Simulation summary

At the TM level, the titanium tantalum tungsten nitride Ti2TaWN2 (P4mm) shows a cell volume per atom of 12 Å3/atom.
According to LDA, Pt2SeS (Fmmm) (uniaxial strain ε = -1.5% along [100]) has a cell volume per atom of 19 Å3/atom.
According to SCAN+rVV10, the gallium aluminum phosphide GaAl5P6 (P-4m2) has a cell volume per atom of 20 Å3/atom.
At the PET-OMAD-S (machine-learned potential) level, PtSn2 (Pnnm) shows a cell volume per atom of 23 Å3/atom. In the lab, PtSn2 (Fm-3m) shows a volume of 22.25 Å³/atom (diffraction).
According to r2SCAN+SOC, MoSi2-type AlAu2 ((110) in-plane biaxial strain of +2%) has a cell volume per atom of 16 Å3/atom.
At the r2SCAN+SOC level, the barium vanadium phosphide BaV2P2 (I4/mmm) shows a cell volume per atom of 20 Å3/atom.
At the HISS+SOC level, Ti2Pt (I4/mmm) shows a cell volume per atom of 16 Å3/atom.
At the PBEsol level, Au4CuSi (P4/mmm) shows a cell volume per atom of 17 Å3/atom.
According to PET-OMat-S (machine-learned potential), In2AlAs2Sb (Cm) has a cell volume per atom of 29 Å3/atom.
According to LDA, Ag2CO3 (P21/m) has a cell volume per atom of 12 Å3/atom. As measured, it has a volume of 12.57 Å³/atom (diffraction).
At the r²SCAN level, the francium strontium fluoride FrSr2F5 (I4/mmm) shows a cell volume per atom of 20 Å3/atom.
According to PET-OMAD-S (machine-learned potential), Si5C3Ge2 (I-4m2) ((001) in-plane biaxial strain of +0.8%) has a cell volume per atom of 14 Å3/atom.
At the LDA level, Ag2BaSiTe4 (I222) shows a cell volume per atom of 29 Å3/atom.
According to vdW-DF2, the strontium gallium sulfide SrGa4S7 (C2/c) has a cell volume per atom of 26 Å3/atom.
At the PBEsol level, the Ti-Co-Cu-Sn compound TiCoCuSn (F-43m) shows a cell volume per atom of 14 Å3/atom.
According to PET-OMAD-S+D3(BJ) (machine-learned potential), the magnesium indium tin oxide MgIn2SnO6 (R3) (uniaxial strain ε = -0.5% along [1-100]) has a cell volume per atom of 12 Å3/atom.
At the PBEsol level, ScCaPO (Pmma) shows a cell volume per atom of 19 Å3/atom.
According to Stillinger-Weber (force field), Zn3Cd3S4Se2 (P3m1) has a cell volume per atom of 23 Å3/atom.
According to r²SCAN, HfZrTiN3 (P-6m2) has a cell volume per atom of 11 Å3/atom.
According to SevenNet-l3i5 (machine-learned potential), TlAsF4 (C2) has a cell volume per atom of 21 Å3/atom.
At the HSE06 level, the barium iridium rhodium oxide BaIrRhO6 (P312) shows a cell volume per atom of 15 Å3/atom.
According to LDA, the Pt-Mn compound PtMn (R-3m) (remark: not the ground state; doubtful) has a cell volume per atom of 13 Å3/atom. In the lab, PtMn (P4/mmm) shows a volume of 14.66 Å³/atom (diffraction).
According to SevenNet-l3i5+D3(BJ) (machine-learned potential), CdCN2 (R-3m) ((11-20) in-plane biaxial strain of +1.6%) has a cell volume per atom of 14 Å3/atom. Measurements on unstrained CdCN2 (R-3m) find a volume of 13.10 Å³/atom (diffraction).
According to PET-OMAD-S (machine-learned potential), cinnabar (HgS) has a cell volume per atom of 23 Å3/atom. In experiments on it, the volume is 23.55 Å³/atom (diffraction).